compound, symmetry, case, functional, calculated band gap [eV], experimental value
ordered Cd0.375Zn0.625S0.5Se0.5, "P3m1, no. 156", at p = 6 GPa, DD-PBE0, 2.0, -
Sn3Bi4, "P-43m, no. 215", at p = 2 GPa, HSE, 0.3, -
Ba2SbTaO6, "R-3, no. 148", at p = 6 GPa, GGA-PBEsol, 1.4, -
Y3Ru2In, "P4/mmm, no. 123", under uniaxial strain of +2% in the [100] direction, optB88-vdW, 0.0, -
AgNbO3, "R-3, no. 148", -, r²SCAN, 2.7, AgNbO3 (perovskite): band gap = 2.8 eV
wurtzite ZnSe, "P6_3mc, no. 186", under uniaxial strain of -0.75% in the [1-100] direction, HSE, 2.4, "unstrained ZnSe (wurtzite, P63mc): band gap = 2.8 eV (300 K, direct)"
CdPO2F, "P2_1/m, no. 11", -, DD-r²SCANH, 3.9, -
TiIr5, "F-43m, no. 216", fixed TiCo5 cell, HSE, 0.0, -
In2Al6As6BiSb, "Cm, no. 8", -, PBE0-1/3, 1.8, -
Ba2MgSeO6, Fm-3m, -, r²SCAN, 1.4, -
In2O3, "C2/m, no. 12", at p = 5 GPa, HSE, 2.2, "In2O3 (bixbyite, Ia-3) at ambient pressure: band gap = 2.9 eV (direct)"
Ca2OsBiO6, "R-3, no. 148", (0001) in-plane biaxial strain of -3%, GGA-PBEsol, 0.0, -
Ca2HfO4, "I4/mmm, no. 139", -, GGA-PBEsol, 3.4, -
Ba3Y4O9, "R3, no. 146", "+2% biaxial strain parallel to (10-10), zero out-of-plane strain", HSE, 4.8, "unstrained Ba3Y4O9 (R3): band gap = 5.59 eV (powder, diffuse reflectance)"
HfFeZn4, "F-43m, no. 216", -, GGA-PBEsol, 0.6, -
cristobalite-like GeSe2, "I-42d, no. 122", -, evGW0@r²SCAN, 2.7, "GeSe2 (amorphous, glass): optical gap = 2.24 eV (approximate)"
ordered La2GeS0.5Se0.5, "Imma, no. 74", "Imma-type order, 46% pairs of dissimilar atoms", r²SCAN, 0.0, -
Ta4IrPt3Al4, "Amm2, no. 38", at p = 10 GPa, GGA-PBEsol, 0.0, -
MoN, P63/mmc, +4.5% shear strain between [0001] and [11-20], HSE, 0.0, "unstrained MoN (P63mc): band gap = 0 eV (a metal, no gap)"
Pb2Sn2MgS5, "R3m, no. 160", at p = 4 GPa, GGA-PBEsol, 0.0, -
ordered SnReSe2.5Te1.5, "P3m1, no. 156", at p = 6 GPa, r²SCAN+rVV10, 0.0, -
Cr4AlN3, "P6_3/mmc, no. 194", fixed Ti4AlN3 cell, HSE, 0.0, -
AlZnSbO, P4/nmm, -, WC, 0.0, -
LaFe3Ge2, "P6_3/mmc, no. 194", spin polarization neglected, vdW-DF2, 0.0, -